Simulation summary

The H_i–H_i center in cubic BAs (charge 0, C3v symmetry, local vibrational mode: the highest of 6, mainly a stretch of B-H) was studied in HSE06 at r²SCAN's lattice (remark: the cell may be too small), where its harmonic vibrational frequency (64-site supercell, single k-point) equals 2627 cm^-1.
One impact of a neutral 25 eV Ar atom on monolayer of MoS2 (incident along the normal, aimed at a point 0.1 Å from the middle of the widest gap between the top atoms, on a line that passes 1.73 Å from S at the top and 1.87 Å from S at the top, slab at 0 K, depths below the host's highest atom, negative above it) was studied in r²SCAN molecular dynamics (remark: one trajectory, not a mean), where its rise in potential energy 80.6 fs into the simulation equals 20.23 eV, its rise in potential energy 164.8 fs into the simulation equals 19.98 eV, its rise in potential energy 261.8 fs into the simulation equals 16.54 eV, its rise in potential energy 307.9 fs into the simulation equals 9.61 eV, its rise in potential energy 334.2 fs into the simulation equals 8.92 eV and its rise in potential energy 374.7 fs into the simulation equals 7.75 eV.
Within r²SCAN+rVV10, HNMe2 adsorbed on fluorinated monoclinic HfO2(001), with 7.6 bridging F per nm² (associative (non-dissociative) adsorption at 0.95 nm⁻²) (remark: one of several forms of this termination; the surface is metastable, as it has a lower form) is found to have an adsorbate charge state from Bader charge analysis (net charge, electron gain negative) of 0.12 e and an adsorbate-induced shift of the vacuum level of -0.87 eV.
Ga_i in monoclinic Ga2O3 (charge +2, spin 1/2, about Cs symmetry, nucleus: O with 3 Ga at 1.85 to 1.98 Å, 2.94 Å from the atom with the most spin, mean of 2 alike) was studied in HSE06 hybrid DFT (remark: this charge is never the stable one), where its net p-electron spin within the atom's projector augmented-wave sphere equals 0.062 electrons.
Within HSE06 on r²SCAN geometries, an H atom (of a hydroxyl; nearest O at 0.986 and 1.85 Å; its O has Zn at 2.12 Å (which has 4 O), In at 2.17 Å (5 O), In at 2.21 Å (6 O)) at interstitial H (charge +1; as a hydroxyl; nearest metals In at 2.5 Å, Zn at 2.6 Å, In at 2.6 Å, Zn at 2.7 Å and Ga at 2.9 Å) in low-density a-InGaZnO4 model with ρ = 5.53 g·cm⁻³ (remark: such values missed their lab check, which had only other elements; a learned potential made the glass; includes a lasting rearrangement of the glass) is found to have a ²H NMR quadrupolar coupling parameter C_Q of 0.231 MHz and an electric field gradient asymmetry parameter of 0.04.
Within transition-state theory on rev-vdW-DF2//r²SCAN+rVV10, the reaction [C5H9O2]* + HfCp(NMe2)3 → NMe2* + [C5H9O2]Hf(C5H5)(NMe2)2 (HfCp(NMe2)3 = (cyclopentadienyl)tris(dimethylamido)hafnium) at a full inhibitor layer of pivalic acid (bound by tBuCOOH + OH* → C5H9O2* + H2O; 2.8 per nm²), less one molecule per cell, on a-SiO2 (4.1 OH/nm²) (1.45 nm² periodic slab, gas held at 10 Pa) (remark: not checked against measurements; from a constrained structure, not a true saddle; one patch of a glass that a learned potential made; the slab has a lower form; with estimated vibrations) is found to have a decadic logarithm of the rate coefficient in s⁻¹ for reaction out of the adsorbed state at 250 °C of -9.0.
Within GGA-PBEsol, the band of the bend of AsH bonded to three Ga (12 modes per cell) on (OH + H)/GaAs(110) at full coverage (one OH atop each surface Ga, one H atop each surface As) (1.4 nm² supercell) (remark: not checked against measurements) is found to have an infrared intensity I_⊥ (per cell, field perpendicular to the surface plane) of 1.4 km/mol.
Hf5Pd9P7 in Amm2 (axes a < c < b) was studied in r2SCAN meta-GGA, where its unit-cell edge length a equals 3.770 Å, its unit cell dimension b equals 26.532 Å and its c equals 6.521 Å. When it is measured, a = 3.776, b = 26.382, c = 6.5 Å (diffraction, on the paper's own axes).
Within RPBE + dilute-defect thermodynamics, CuAl in C2/m (Cu-rich by 0.2 at.%, β = 125°) (remark: the same calculation in r2SCAN missed its lab check on diffusion in compounds) is found to have an apparent activation energy of b-axis diffusion at 300 °C, Al vacancy mechanism, formation plus migration of 1.29 eV, an apparent activation energy of b-axis diffusion at 300 °C, Cu vacancy mechanism, formation plus migration of 1.65 eV, a sum of effective formation and migration energies for Al interstitial diffusion along b at 300 °C of 1.71 eV and a sum of effective formation and migration energies for Cu interstitial diffusion along b at 300 °C of 1.43 eV.
dissociative electron attachment to gas-phase MoH2Cl yielding MoH2⁻ + Cl was studied in B2GP-PLYP-D3(BJ)//ωB97X-D3(BJ) (remark: not checked against measurements), where its thermodynamic threshold energy at 0 K equals 3.04 eV.
A vacancy of Ti in tetragonal SrTiO3 in I4/mcm (charge -3, spin 1/2, about C1 symmetry, nucleus: O with 2 Ti at 1.90 to 2.06 Å and 3 Sr at 2.68 to 2.83 Å, 5.12 Å from the atom with the most spin) was studied in HSE06 hybrid DFT (remark: this charge is never the stable one; some of the distortion may be the host's own), where its ¹⁷O Fermi contact term equals -3.12 MHz, its axial component of the ¹⁷O hyperfine tensor, (A∥ − A_iso)/2 equals -3.03 MHz, its ¹⁷O quadrupole coupling constant equals -1.02 MHz, its asymmetry parameter η equals 0.61, its integrated spin magnetization in the atom's Voronoi volume equals 0.018 electrons and its s-projected spin magnetization within the atom's PAW sphere equals 0.001 electrons.
Within optB88-vdW//rev-vdW-DF2, the decomposition of chemisorbed or physisorbed BBB to surface-bound B2 and B on Al/Ir-terminated IrAl(110) (remark: the same calculation in rev-vdW-DF2 missed its lab check) is found to have an activation barrier relative to the adsorbed reactant of 1.21 eV.
[Ru(HO2)(OH)3(H2O)2] (solvent: water) (octahedral, triplet, ligand bound by 1 O, protonated at O; ligand, in any protonation state: peroxide) was studied in B3LYP-D4/C-PCM with no outer waters, where its length of the O–H bond to the most positive H atom equals 0.973 Å, its zero-point energy correction equals 281.4 kJ/mol and its co-ordination number of the ruthenium centre equals 6.
a pair of neutral Ne and Cr atoms in vacuum (lowest electronic state found, classical scattering, repulsive part of the potential, vs. center-of-mass energy) was studied in scalar-relativistic ωB97M-V (remark: not checked against measurements), where its transport cross-section σ_tr at E = 100 eV equals 2.58 Å², its transport cross-section σ_tr at E = 300 eV equals 1.37 Å², its transport cross-section σ_tr at E = 1000 eV equals 0.655 Å² and its transport cross-section σ_tr at E = 3000 eV equals 0.290 Å².
Within HISS, an interstitial H2 molecule in amorphous In-Ga oxide (In:Ga = 3:1) (mean over sites beside voids, Fermi level at the conduction band minimum, against H2 gas) (remark: a learned potential made the glass; not checked against measurements) is found to have a formation energy of the 0 charge state without dissociation of H2 of 0.28 eV.
Within HSE06 ΔSCF on r²SCAN+rVV10 geometries, a surface O atom (bonded to 3 Al; accepting an H bond from O; 2.9 Å below the adsorbate-free surface's top heavy atom) beside intact adsorbed TiBr4 on amorphous Al2O3 with 7.2 OH per nm² (coverage 0.90 per nm²) (remark: its lab check passed, but had no case like this; one small patch, and a learned potential made the glass; the surface is metastable, as it has a lower form; partly dissociated, with a bond stretched by over 18%; a bond of the surface opens) is found to have a BE(O 1s) relative to E_vac of the surface prior to adsorption (single-line experimental calibration) of 536.02 eV and an O 1s binding energy shift relative to the substrate peak of 0.03 eV.
TiRh3 in Pm-3m was studied in GGA-PBEsol (remark: not checked against measurements), where its ballistic conductance per unit area across the (001) plane equals 1.10 ×10¹⁵ S/m², its ballistic conductance per unit area across the (110) plane equals 1.08 ×10¹⁵ S/m², its ballistic conductance per unit area across the (111) plane equals 1.09 ×10¹⁵ S/m² and its average Sharvin conductance per unit area over all plane orientations equals 1.09 ×10¹⁵ S/m².
wurtzite Al0.67Sc0.33N doped with 8.33% Lu on the cation sites (0 GPa, one Al28Sc16Lu4N48 quasirandom supercell, spatially uniform +P to −P switching through P6_3/mmc) was studied in GGA-PBEsol (remark: not checked against measurements), where its polarization switching barrier equals 45.5 meV per formula unit, its ΔE(reversed − initial), same dopant site occupancy equals 2.9 meV per formula unit and its spontaneous polarization P_s (half the switched charge along c) equals 99.1 μC/cm².
The step along the [-12-10] direction, of the type produced by an offcut toward (0001), on the (10-11)-oriented surface of Ru in P63/mmc (one-layer step derived from non-reconstructed vicinal (20-23), 10.8 Å terraces capped by a narrowly spaced plane pair, energetically preferred edge termination at the PBEsol level, its lowest-coordination site being Ru with 7 nearest neighbors) was studied in r²SCAN+rVV10 on rescaled PBEsol geometries (remark: this method missed its lab check; depends on the convention for the terraces' area, here their perpendicular projection), where its E_step per period along the step equals 388 meV and its step line energy equals 143.8 meV/Å.
Within r2SCAN meta-GGA, Ir on the Al site at the coincidence interface between IrAl(110) and Ta-terminated TaN(0001) in the WC structure (most favourable site, a single antisite atom per 1.14 nm², 9:16 in-plane cell ratio, misoriented by 5.9°, TaN strained -0.4%/-4.2%) (remark: an idealized interface, with no sites tried inside the TaN) is found to have a d_min(Ir-Ta) at the antisite atom of 2.53 Å, a distance from the Ir antisite atom to the nearest other Ir atom of 2.65 Å, a d_min(Ir-Al) at the antisite atom of 2.85 Å, a net Bader charge of the antisite Ir of -0.83 e and a Voronoi volume of the Ir antisite of 15.0 Å3.
Within HSE06 hybrid DFT, N_O in HfZrO4 in Pc (polar orthorhombic phase, Hf and Zr in alternate (001) planes, charge +2, spin 1/2, on the O site with 2 Hf and 1 Zr at a mean 2.11 Å, about C1 symmetry, nucleus: Zr with 7 O at 2.02 to 2.45 Å, 3.25 Å from the atom with the most spin) is found to have a C_Q(⁹¹Zr) of -57.7 MHz, an asymmetry parameter η of 0.18, an integrated spin magnetization in the atom's Voronoi volume of 0.008 electrons, a s-projected spin magnetization within the atom's PAW sphere of 0.002 electrons, a net p-electron spin within the atom's projector augmented-wave sphere of 0.001 electrons and an atomic d spin population ρ_d (PAW sphere) of 0.003 electrons.
An O atom (bonded to 1 In and 2 Ga at 1.85 to 2.13 Å) in amorphous In-Ga-Zn oxide (In:Ga:Zn = 1:3:2) (defect-free, quenched sample 7) was studied in LAK on r²SCAN geometries (remark: such values missed their lab check; a learned potential made the glass), where its C_Q(¹⁷O) equals 5.06 MHz.
the gas-phase dissociation SiH3(CH2tBu)⁺ → SiH3⁺ + CH2tBu was studied in ωB97M-V//ωB97X-D3(BJ) (remark: not checked against measurements), where its 0 K dissociation energy equals 2.22 eV.
Zn_La in hexagonal La2O3 in P-3m1 (spin magnetic moments of 1 and 0 μB in charge states -2 and -3, respectively) was studied in HISS (remark: one charge is never the lowest (negative U); the host also self-traps holes; such barriers missed their lab check, and real ones can be far lower), where its ΔE_b for h⁺ capture (Marcus), initial charge state -3 equals 1.92 eV.
Within transition-state theory on r²SCAN+rVV10, the reaction Mo(CO)6 → Mo(CO)5* + CO* on bare cubic TaN(100), distorted (1.54 nm² periodic slab, gas held at 10 Pa) (remark: this method missed its lab check on sticking probabilities; a structure isn't fully relaxed; the ideal slab's distortion is peculiar to this cell; the product can fall back, so it assumes a further step that takes 1 s; the saddle may be that of another motion) is found to have a log10 of the site-normalised net rate (s⁻¹) at 150 °C, parallel reactions not considered of -4.5, a log10 of the site-normalised net rate (s⁻¹) at 250 °C, parallel reactions not considered of -3.4, a log10 of the site-normalised net rate (s⁻¹) at 350 °C, parallel reactions not considered of -2.7 and a log10 of the site-normalised net rate (s⁻¹) at 450 °C, parallel reactions not considered of -2.2.
Within PBEsol on r²SCAN geometries, the recoil ejection of C from the surface of bare WC(0001), ending in W (C bonded to 6 W atoms of the slab and 1.35 Å lower than the highest atom, initial velocity along the outward normal, 0.88 nm² supercell, T = 0 K) (remark: not checked against measurements) is found to have an unrelaxed binding energy of C (cost of removal as a neutral atom, all atoms fixed) of 11.10 eV.
NH3 on wurtzite ZnO(0001) hydroxylated with 5.6 bridging OH per square nanometre (associative (non-dissociative) adsorption at 0.92 nm⁻²) was studied in RPA@PBEsol//r²SCAN+rVV10 (remark: not checked against measurements; the slab has an unscreened polarization field; a bond of the surface opens), where its electronic adsorption energy ΔE_ads, exothermic negative equals -0.91 eV.
gaseous La(SH) (name: (sulfanyl)lanthanum) was studied in binary-encounter-Bethe (BEB) theory on Hartree-Fock orbitals with an ωB97M-V threshold (remark: not checked against measurements; its ionization threshold is unsure; Hartree-Fock's electronic state may differ from DFT's; spin-contaminated), where its electron-impact ionization rate constant (Maxwellian EEDF, T_e = 2 eV) equals 4.8e-15 m³/s, its electron-impact ionization rate constant (Maxwellian EEDF, T_e = 3 eV) equals 1.7e-14 m³/s, its electron-impact ionization rate constant (Maxwellian EEDF, T_e = 5 eV) equals 5.5e-14 m³/s and its electron-impact ionization rate constant (Maxwellian EEDF, T_e = 10 eV) equals 1.6e-13 m³/s.
Within B3LYP-D4/C-PCM, the aqueous cleavage of the Si-O bond of Si(OH)3-OSiH3 (a cluster model of SiO2) by water (helped by acetic acid) (extra explicit waters: 3, etchant: 1 M, mechanism: associative) (remark: this method missed its lab check) is found to have a Gibbs free energy increase at 25 °C between the two points that define the ωB97M-V barrier of 77.7 kJ/mol.
the formation of the TaF2Cl2⁺/Cl⁻ ion pair in electron collisions with free TaF2Cl3 molecules was studied in ωB97M-V//ωB97X-D3(BJ) (remark: not checked against measurements), where its thermodynamic threshold energy at 0 K equals 7.80 eV.
Within HSE06 hybrid DFT, Sn_Sb in AlSb in F-43m (remark: a lower state may be missing; a further charge may be stable; not checked against measurements) is found to have a highest stable defect charge state of 0.00 e and a lowest stable charge state of -1 e.
Within GGA-PBEsol, MgCu2-type Al2Sc (remark: not checked against measurements) is found to have a ρ₀λ product (constant mean free path approximation) of 13.8 ×10⁻¹⁶ Ω m².